Simulation summary

Crystal & Space group & System & Method & Remark & Result & experiment \\
\hline
cubic perovskite CaNbO$_3$ & No. 221 & - & r²SCAN-L & - & D(E) averaged from about 0.2 eV below to about 0.2 eV above E$_F$ 0.251 states/eV per atom & - \\
AgIrS2 & P-3m1 & - & DFT-r2SCAN & - & heat of formation -0.30 eV per atom & - \\
Al$_8$Ca$_3$Y & No. 156 & - & r²SCAN+SOC & - & D(E) averaged from about 0.4 eV below to about 0.4 eV above E$_F$ 0.483 states/eV per atom & - \\
MgGe4O9 & C2 & - & DFT-r2SCAN & - & heat of formation -1.89 eV per atom & - \\
AlAs$_3$In$_2$ & No. 44 & in the In$_2$AlP$_3$ lattice & DFT-HSE06 & - & calculated minimum vertical band gap 1.770 eV & - \\
CaCu$_2$S$_3$SeSi & No. 8 & - & LDA (VWN) & - & calculated band gap 1.35 eV & - \\
HgSe$_3$Te$_4$Zn$_6$ & No. 160 & - & r²SCAN+SOC & - & calculated band gap 0.00 eV & - \\
KSe$_3$Tl & No. 36 & - & PET-OMAD-S (machine-learned potential) & - & bulk modulus K 21 GPa & - \\
orthorhombic KNbO$_3$ & - & (001)-plane biaxial strain: +1.2% & DFT-r2SCAN & without LO-TO splitting & highest Γ-point phonon frequency 590 cm-1 & unstrained KNbO3 (orthorhombic perovskite, Amm2): highest zone-centre phonon = 601 cm⁻¹ (ceramic, Raman) \\
Ga$_5$N$_4$ & No. 166 & - & SevenNet-l3i5 (machine-learned potential) & doubtful: it includes the strain energy of another functional's geometry & heat of formation 0.06 eV per atom & - \\
AsHMgRa & No. 156 & - & DFT-PBEsol & - & lowest zone-centre optic mode frequency (negative when imaginary) 88.69 cm-1; average electronic part of the relative permittivity 8.514; long-wavelength index of refraction (isotropic average) 2.918 & - \\
NiPtW$_2$ & No. 47 & - & MACE-MPA-0 (machine-learned potential) & without LO-TO splitting & highest Γ-point phonon frequency 178 cm-1 & - \\
Ca3SeO6 & R-3 & - & MACE-MPA-0+D3(BJ) (machine-learned potential) & - & stiffness matrix element C44 48.55 GPa; highest zone-center phonon frequency of the computed cell 683.5 cm-1; polycrystalline Poisson's ratio ν (Hill average) 0.310; polycrystalline P-wave velocity 7.044 km s⁻¹; v$_t$ (polycrystal) 3.699 km s⁻¹; Debye temperature from elastic constants 532.1 K & - \\
HgBe3S3Se & R3m & -2% uniaxial strain along [11-20] & DFT-r2SCAN & - & atomic volume 17.4 Å³ per atom & - \\
Cd4ZnS4Se & R3m & - & Stillinger-Weber (force field) & without LO-TO splitting & highest Γ-point phonon frequency 423 cm-1 & - \\
LaSb$_2$SrZn$_2$ & No. 164 & in the SrLaCu$_2$Sb$_2$ lattice & DFT-PBEsol & doubtful & intraband plasma energy for polarisation parallel to the c axis 3.353 eV; bulk resistivity × MFP, c direction 17.93 10⁻¹⁶ Ω m² & - \\
CaNi$_2$PdZn$_2$ & No. 164 & - & DFT-HSE06 & - & atomic volume 16.2 Å³ per atom & - \\
HfPtS$_4$ & No. 164 & - & DFT (LDA) & without LO-TO splitting & highest Γ-point phonon frequency 341 cm-1 & - \\
ordered Ge$_{0.375}$Si$_{0.625}$ & No. 160 & - & PET-OMAD-S (machine-learned potential) & - & lowest zone-centre optic mode frequency (negative when imaginary) 55.29 cm-1 & - \\
Hf$_2$S$_3$Se$_3$V & No. 156 & in the VPt$_2$S$_3$Se$_3$ lattice & rVV10 & - & magnetic moment per atom 0.12 Bohr magnetons per atom & - \\
ScYZr & No. 107 & - & DFT-HSE06 & doubtful: it includes the strain energy of another functional's geometry & heat of formation 0.13 eV per atom & - \\
C$_2$HfTa$_2$V & No. 6 & in the TiTa$_2$VC$_2$ lattice & DFT-r2SCAN & - & avg. NN distance r$_{NN}$ 2.099 Å; mean distance d$_{avg}$ of the 3 nearest atoms from the Hf site 2.219 Å & - \\
Ag$_3$Ca$_2$ & No. 71 & - & DFT-r2SCAN & - & bulk resistivity at room temperature 9.9 micro-ohm cm & - \\
GeH4 & C2/c & at 8 GPa & r²SCAN+rVV10 & - & atomic volume 8.3 Å³ per atom & - \\